## CaSb₂S₄ (P1), neutral native S interstitial, periodic cell with 28 atoms
DFT-HSE06 results
computed widest gap near the Fermi level: 1.764 eV
computed gap between filled and empty levels: 1.764 eV

## Be2Cl3I (Cm)
HISS results
computed widest gap near the Fermi level: 6.998 eV
computed gap between filled and empty levels: 6.998 eV

## MgTl2SnTe4 (I-42m)
DFT-HSE06 results
computed widest gap near the Fermi level: 1.117 eV
computed gap between filled and empty levels: 1.117 eV

## Sn2PtSe6 (P-31m)
DFT-HSE06 results
computed widest gap near the Fermi level: 1.515 eV
computed gap between filled and empty levels: 1.515 eV

## Ga₇PAs₆ (R3m), neutral O at an interstitial site, periodic cell with 42 atoms
DFT-HSE06 results
computed widest gap near the Fermi level: 1.566 eV
computed gap between filled and empty levels: 1.566 eV

## lithium monophosphide (P2₁/c), Na incorporated on the Li sublattice (9-fold site), site fraction 1/32
DFT-HSE06 results
computed widest gap near the Fermi level: 1.489 eV
computed gap between filled and empty levels: 1.489 eV

## InGa₄P₄As (Imm2), Ge incorporated on the Ga sublattice (site 3 of 4), site fraction 1/12
DFT-r2SCAN results
computed widest gap near the Fermi level: 1.106 eV
computed gap between filled and empty levels: 0.000 eV

## K₂YSbTe₄ (P2/m), neutral Sb-on-Y antisite defect, periodic cell with 32 atoms
DFT-HSE06 results
computed widest gap near the Fermi level: 1.711 eV
computed gap between filled and empty levels: 1.711 eV

## BaMg₂Sb₂ (I4/mmm), Al incorporated on the Mg sublattice, site fraction 1/18
DFT-HSE06 results
computed widest gap near the Fermi level: 0.729 eV
computed gap between filled and empty levels: 0.000 eV

## weberite-type Na₂Te₂O₇, Ag incorporated on the Na sublattice (site 1 of 2), site fraction 1/8
DFT-HSE06 results
remark: doubtful
computed widest gap near the Fermi level: 1.151 eV

## SnGe4SiN8 (F-43m)
r²SCAN+D3(BJ) results
computed widest gap near the Fermi level: 2.561 eV
computed gap between filled and empty levels: 2.561 eV

## titanium trisulfide (P2₁/m), Cr incorporated on the S sublattice (site 3 of 3), site fraction 1/24
DD-r²SCANH results
computed widest gap near the Fermi level: 0.878 eV
computed gap between filled and empty levels: 0.878 eV
net spin moment of the cell: 4 μB
largest spin moment on one atom: 3.193 μB
experimental value: TiS3 (P21/m): optical gap = 1.07 eV (at an unstated temperature, from the photocurrent's spectrum, on interconnected ribbons)